| Compound | Symmetry | Case | Method | Remark | Result | experimental value |
|---|---|---|---|---|---|---|
| Mg4In3Ga | P4/mmm, tetragonal | - | DFT (PBEsol) | - | formation energy -0.13 eV atom⁻¹ | - |
| MoRh | P4/mmm, tetragonal | - | r²SCAN+rVV10 | - | average DOS within approximately ±0.2 eV of the Fermi level 0.484 states/eV per atom; mean Fermi speed 7.630 10⁵ m/s | - |
| Zr2InN | R-3m, rhombohedral | - | HSE06 hybrid DFT | - | average DOS within approximately ±0.2 eV of the Fermi level 0.356 states/eV per atom; mean Fermi speed 4.539 10⁵ m/s | - |
| Sn2Ge3Si3 | Cm | - | PET-OMat-S (machine-learned potential) | - | longitudinal wave velocity of the polycrystalline aggregate 4.970 km s⁻¹; transverse elastic wave velocity in the polycrystal 2.954 km s⁻¹; θ_D from the mean sound velocity 332.1 K | - |
| SrAgSeCl | P4/nmm, tetragonal | - | DFT (PBEsol) | doubtful | static dielectric constant κ 18.6 | - |
| Sc3S2 | R-3m, rhombohedral | - | HISS | - | calculated bandgap 0.00 eV | - |
| Er3InC | Pm-3m, cubic | in the Er3InO lattice | HSE06 hybrid DFT | - | net magnetization 1.81 Bohr magnetons per atom | - |
| ScAuZnAl | F-43m, cubic | - | BEEF-vdW | - | average DOS within approximately ±0.2 eV of the Fermi level 0.304 states/eV per atom; mean Fermi speed 7.879 10⁵ m/s; free-carrier plasma energy averaged over all directions 5.562 eV; (ρλ)_avg over directions 13.23 10⁻¹⁶ Ω m² | - |
| Cd6SeS5 | P-62m, hexagonal | - | TASK | - | calculated bandgap 1.89 eV | - |
| Pd4Sn | Cmmm | - | r2SCAN meta-GGA | - | cell volume per atom 17.4 A^3/atom | - |
| TiCoGe | P-62m, hexagonal | - | PBEsol+DMFT | - | calculated bandgap 0.00 eV | - |
| CaInVF6 | P312, trigonal | - | SevenNet-l3i5 (machine-learned potential) | without LO-TO splitting | highest optical phonon frequency at Γ 464 1/cm | - |
| RbCl3 | R-3m, rhombohedral | - | HSE06 hybrid DFT | - | calculated bandgap 4.09 eV | - |
| diyttrium carbide electride | - | -0.8% (0001) biaxial strain | r²SCAN+D3(BJ)-ATM | - | average DOS within approximately ±0.2 eV of the Fermi level 0.763 states/eV per atom; mean Fermi speed 2.387 10⁵ m/s; strain energy per atom 1.823 meV/atom; mean in-plane stress σ_∥ (positive = tensile) -1.596 GPa | - |
| Fr2AsIBr4 | I4mm, tetragonal | - | PET-MAD-S 1.6 (machine-learned potential) | - | formation energy -1.35 eV atom⁻¹ | - |
| yttrium scandate (YScO3) | R32, rhombohedral | - | HSE06 hybrid DFT | - | calculated bandgap 6.20 eV | YScO3 (amorphous): band gap = 6.0 eV (film) |
| Li3MoSe3F3 | R3 | - | r2SCAN meta-GGA | - | formation energy -1.74 eV atom⁻¹ | - |
| orthorhombic barium disilicide | - | uniaxial strain ∥ [001]: +0.5% | r2SCAN meta-GGA | - | frequency of the lowest Γ-point optical mode (negative values denote imaginary frequencies) 54.26 1/cm | - |
| GaAsSiSe | P3m1 | - | HSE06+D3(BJ) | - | calculated lowest direct bandgap 1.726 eV; m_h* (harmonic average over directions) 0.249 mₑ | - |
| ZrCo3Al2 | P4/mmm, tetragonal | - | PBEsol+SOC | - | average DOS within approximately ±0.2 eV of the Fermi level 0.586 states/eV per atom | - |
| Li2Cd2PSb | R3m, rhombohedral | - | AM05 | without LO-TO splitting | highest optical phonon frequency at Γ 319 1/cm | - |
| SnGeO4 | I-4m2 | -2.4% biaxial strain in the (001) plane | r2SCAN meta-GGA | - | strain energy per atom 12.57 meV/atom; mean in-plane stress σ_∥ (positive = tensile) -6.816 GPa | - |
| GaN | P42/mnm | - | PET-OMAD-S (machine-learned potential) | - | elastic stiffness c44 81.99 GPa; Voigt-Reuss-Hill Poisson ratio ν_VRH 0.288; H_V (empirical estimate) 12.58 GPa; longitudinal wave velocity of the polycrystalline aggregate 6.931 km s⁻¹; transverse elastic wave velocity in the polycrystal 3.779 km s⁻¹; θ_D from the mean sound velocity 549.4 K | GaN (P63mc): Poisson's ratio = 0.23 (biaxial strain, survey of literature data, x-ray lattice strain), transverse speed of sound = 4.444 km/s (single crystal, average of measured single-crystal elastic constants), Debye temperature = 600 K (298 K); GaN (phase not stated): Vickers hardness = 10.8 GPa (single crystal, 298 K, 0.5 N load); GaN (wurtzite, P63mc): longitudinal speed of sound = 8 km/s |
| MoTiSe2Te2 | P2/m, monoclinic | - | rVV10+SOC | - | average DOS within approximately ±0.2 eV of the Fermi level 0.785 states/eV per atom | - |